DFT results

WTiGeSi3 [P4/mmm] | r2SCAN meta-GGA | volume per atom 14.1 A^3/atom
Na2AlGaTe4 [I-42m] | SevenNet-l3i5+D3(BJ) (machine-learned potential) | volume per atom 27.2 A^3/atom
cubic TaZrBa₂O₆ [Fm-3m, No. 225] | DFT-LDA | volume per atom 13.8 A^3/atom
orthorhombic B₃As₂Sb [Imm2, No. 44], ε_biax = +1.2% in the (010) plane | DFT (PBEsol) | volume per atom 15.3 A^3/atom
rhombohedral SnNiO₃ [R3c, No. 161] | HSE06 hybrid DFT (remark: not the ground state) | volume per atom 11.0 A^3/atom
monoclinic ordered Zn₀.₄Hg₀.₆S₀.₂Te₀.₈ [Cm, No. 8] | r2SCAN meta-GGA | volume per atom 30.5 A^3/atom
monoclinic Sc₃Se₂S₂ [C2/m, No. 12] | DFT (PBEsol) | volume per atom 20.4 A^3/atom
hexagonal Ni₂ZrSb [P6₃/mmc, No. 194] | HSE06 hybrid DFT | volume per atom 15.6 A^3/atom
Ta6V2CrCo3 [Immm] | MACE-MPA-0 (machine-learned potential) | volume per atom 14.8 A^3/atom
orthorhombic ordered Hg₀.₆Zn₀.₄S [Imm2, No. 44] | PET-MAD-S 1.6 (machine-learned potential) | volume per atom 23.3 A^3/atom
tetragonal Au₂VNb [P4/mmm, No. 123], ε_biax = +1.5% in the (110) plane | r2SCAN meta-GGA | volume per atom 16.5 A^3/atom
Cu3Au-type Ni₃Pt | PET-OMat-S (machine-learned potential) | volume per atom 12.1 A^3/atom
cubic NiMg₃O₄ [Pm-3m, No. 221] | rigid-ion Morse (force field) | volume per atom 9.4 A^3/atom
1T-PtSe₂ [P-3m1, No. 164], uniaxially strained by +0.5% along [11-20] | HSE06+D3(BJ) (remark: doubtful: it relaxed to a cell whose proportions differ from the given one's by over 8%) | volume per atom 19.1 A^3/atom; vs experimental value: unstrained PtSe2 (P-3m1): volume = 20.18 Å³/atom (diffraction)
triclinic Ag₃CuSi₂Se₆ [P1, No. 1] | PET-MAD-S 1.6 (machine-learned potential) | volume per atom 23.5 A^3/atom
tetragonal In₅CoY [P4/mmm, No. 123] | HSE06 hybrid DFT | volume per atom 21.9 A^3/atom
cubic ScLa₃S [Pm-3m, No. 221] | SCAN | volume per atom 34.4 A^3/atom
cubic In₂Ni [Fm-3m, No. 225] | DFT-LDA | volume per atom 18.6 A^3/atom
MgAl2O4 spinel [Fd-3m], -2.4% biaxial strain in the (111) plane | PET-MAD-S 1.6+D3(BJ) (machine-learned potential) | volume per atom 9.0 A^3/atom; vs experimental value: unstrained MgAl2O4 (Fd-3m): volume = 9.45 Å³/atom (diffraction)
Sc2InS [C2/m] | HSE06 hybrid DFT | volume per atom 20.8 A^3/atom
ZrGe4SiN8 [R3m] | PET-OMat-S (machine-learned potential) | volume per atom 10.7 A^3/atom
2H graphite (C), initial space group P63/mmc | r2SCAN+rVV10 | volume per atom 8.7 A^3/atom; vs experimental value: volume = 8.82 Å³/atom (diffraction)
orthorhombic ordered Zr₀.₅Ti₀.₅S₂ [Imma, No. 74] | WC | volume per atom 20.8 A^3/atom
Mg2TiGa [P4/mmm] | HSE06 hybrid DFT | volume per atom 17.8 A^3/atom
SnPbSi2Te6 [P312] | DFT-LDA | volume per atom 30.0 A^3/atom
rhombohedral TaVC₂ [R-3m, No. 166] | r2SCAN+SOC | volume per atom 10.1 A^3/atom
hexagonal LuNaO₂ [P6₃/mmc, No. 194] | optB86b-vdW | volume per atom 13.3 A^3/atom
CuPN2 [I-42d], +2.4% uniaxial strain along [001] | r2SCAN meta-GGA | volume per atom 9.6 A^3/atom
Sc8Zr2ZnHg [I4/mmm], +2% uniaxial strain along [110] | r2SCAN meta-GGA | volume per atom 23.3 A^3/atom
tetragonal RhZr₂Mg [P4mm, No. 99], at 6 GPa | DFT (PBEsol) | volume per atom 18.1 A^3/atom
La2S2Te [Immm] | r2SCAN meta-GGA | volume per atom 36.1 A^3/atom
trigonal HgPbMg₂Te₄ [P3m1, No. 156] | r2SCAN+rVV10 | volume per atom 36.7 A^3/atom